DFT results

1. Sr2ZnWO6 (I4/m): a hybrid's calculation of manganese's light (HSE06 ΔSCF on r²SCAN+U's structure, scaled to measurement) (remark: relaxed in a mixed state, so perhaps too high) emission energy Eem of Mn²⁺ 1.578 eV
2. orthorhombic CuIn₃As₂Se₂ (Cmm2, #35): r²SCAN+rVV10 magnetization M 0.00 Bohr magnetons per atom